First-principles data

| formula | symmetry | case | method | result | experiment |
|---|---|---|---|---|---|
| intermetallic Li2YSn | Fm-3m, no. 225 | - | r²SCAN | phonon-limited resistivity at 300 K along the best direction in r2SCAN 37.26 μΩ cm; ratio of the highest to the lowest resistivity by direction in r2SCAN 1; phonon-limited resistivity at 77 K by Ziman's formula in r2SCAN 7.39 μΩ cm; rise of the phonon-limited resistivity with temperature at 300 K in r2SCAN 0.36 % per K; Drude lifetime of the electrons at 300 K in r2SCAN 7.4 fs; plasma energy in r2SCAN 4.22 eV | - |
| sodium beryllium arsenide NaBeAs | P6_3/mmc, no. 194 | - | r2SCAN+rVV10 | lowest optical vibration at Γ 71 cm⁻¹; highest vibration at Γ, with the longitudinal shift 625 cm⁻¹ | - |
| BaIn2 | Imma | - | phonons alone in r2SCAN, at 300 K | mean free path of electrons at 300 K in r2SCAN 15.3 nm | - |
| RbCu4S3 | Cmcm | - | r2SCAN+rVV10 | net moment 0.00 μB/atom | - |
| intermetallic Ca2AcPd | Pnma, no. 62 | - | r²SCAN | density 5.09 g/cm³; cohesive energy 3.36 eV/atom | - |
| La4O4TeSe | P4/nmm | temperature: 300 | Boltzmann equation in PET-MAD, on a structure that the potential relaxed and DFT didn't | mean lattice thermal conductivity at 300 K by the Boltzmann equation in a learned potential 7.65 W/(m K); mean lattice thermal conductivity with one isotope of each element at 300 K by the Boltzmann equation in a learned potential 7.82 W/(m K); mean width of the phonons, as a share of their frequency, at 300 K by the Boltzmann equation in a learned potential 1.5 %; share of the lattice thermal conductivity that is tunnelling between modes at 300 K by the Boltzmann equation in a learned potential 3 %; share of the heat-carrying phonons' scattering that is by four-phonon collisions at 300 K by the Boltzmann equation in a learned potential 11 %; free path beyond which half of the heat is carried at 300 K by the Boltzmann equation in a learned potential 23.6 nm | - |
| CsZnSb | P63/mmc | element: Zn | r2SCAN+rVV10 | field gradient Vzz at Zn 11.32 10²¹ V/m²; asymmetry η of the gradient at Zn 0.00; quadrupole coupling of ⁶⁷Zn 33.39 MHz; frequency of ⁶⁷Zn's highest NQR line 10.02 MHz | - |
| potassium tin phosphide KSnP | P6_3mc, no. 186 | - | r2SCAN, static, by perturbation theory | largest static d for like polarisations 20.40 pm/V; powder-averaged static d 12.19 pm/V | - |
| Tl2SiS3 | P-1 | - | r²SCAN | hole mass in the heaviest direction 3.23 mₑ; holes' distance to the next band at their edge 0.16 eV; electrons' least distance to the next band, among the states near their edge 0.30 eV; holes' least distance to the next band, among the states near their edge 0.02 eV | - |
| rubidium scandium oxide RbScO2 | R-3m, no. 166 | - | HSE06 | energy of formation -2.76 eV/atom | - |
| NbSe2Cl2 | C2/m, no. 12 | - | r2SCAN+rVV10 | volume 23.4 Å³/atom | NbSe2Cl2 (P-1): volume 23.68 Å³/atom (diffraction) |
| potassium lithium indium oxide K2Li3InO4 | P-1, no. 2 | temperature: 300, mass of: In, mass: 204.4 | Boltzmann equation in r2SCAN, with In's mass set to 204.4 | mean lattice thermal conductivity at 300 K by the Boltzmann equation in r2SCAN, with one element's mass changed 1.62 W/(m K); lattice thermal conductivity in its best direction at 300 K by the Boltzmann equation in r2SCAN, with one element's mass changed 1.99 W/(m K); lattice thermal conductivity in its worst direction at 300 K by the Boltzmann equation in r2SCAN, with one element's mass changed 1.17 W/(m K); ratio of the best direction's lattice thermal conductivity to the worst's at 300 K by the Boltzmann equation in r2SCAN, with one element's mass changed 1.70; mean lattice thermal conductivity with one isotope of each element at 300 K by the Boltzmann equation in r2SCAN, with one element's mass changed 1.63 W/(m K); mean width of the phonons, as a share of their frequency, at 300 K by the Boltzmann equation in r2SCAN, with one element's mass changed 5.1 % | - |